DFT results

According to PET-MAD-S 1.6+D3(BJ) (machine-learned potential), C2H10N2O5 [P21212] (at 4 GPa) (remark: without LO-TO splitting) has a highest-frequency Γ mode without LO–TO splitting of 3312 1/cm.
At the SevenNet-l3i5 (machine-learned potential) level, CaFeIrGe2 [I-4m2] (remark: without LO-TO splitting) shows a highest-frequency Γ mode without LO–TO splitting of 240 1/cm.
At the MACE-MPA-0 (machine-learned potential) level, Ni6IrCo [P4/mmm] (remark: without LO-TO splitting) shows a highest-frequency Γ mode without LO–TO splitting of 245 1/cm.
At the vdW-DF2 level, In2TeSe [P63mc] (remark: without LO-TO splitting) shows a highest-frequency Γ mode without LO–TO splitting of 183 1/cm.
At the PET-OMat-S (machine-learned potential) level, HfAu2Cs2Se4 [C222] (remark: without LO-TO splitting) shows a highest-frequency Γ mode without LO–TO splitting of 227 1/cm.
At the DFT (PBEsol) level, SrMgGe4 [P6/mmm] (remark: without LO-TO splitting) shows a highest-frequency Γ mode without LO–TO splitting of 222 1/cm.
At the PET-OMat-S (machine-learned potential) level, NbCo4Ru5 [P4/mmm] (remark: without LO-TO splitting) shows a highest-frequency Γ mode without LO–TO splitting of 245 1/cm.
According to PET-MAD-S 1.6 (machine-learned potential), CdPb2SnTe3S [Pm] (remark: without LO-TO splitting) has a highest-frequency Γ mode without LO–TO splitting of 195 1/cm.
At the PET-OMAD-S (machine-learned potential) level, orthoenstatite-type magnesium metagermanate (remark: without LO-TO splitting) shows a highest-frequency Γ mode without LO–TO splitting of 889 1/cm. In experiments on MgGeO3 (Pbca), the highest zone-centre phonon is 903 cm⁻¹ (powder, micro-Raman spectroscopy).
At the SOGGA level, Mn2CoZn [F-43m] (remark: not the ground state; without LO-TO splitting) shows a highest-frequency Γ mode without LO–TO splitting of 279 1/cm.
At the HISS level, MgAt2 [I-42d] (remark: without LO-TO splitting) shows a highest-frequency Γ mode without LO–TO splitting of 252 1/cm.
According to SevenNet-0+D3(BJ) (machine-learned potential), TaSr3N3 [Cmcm] (remark: without LO-TO splitting) has a highest-frequency Γ mode without LO–TO splitting of 759 1/cm.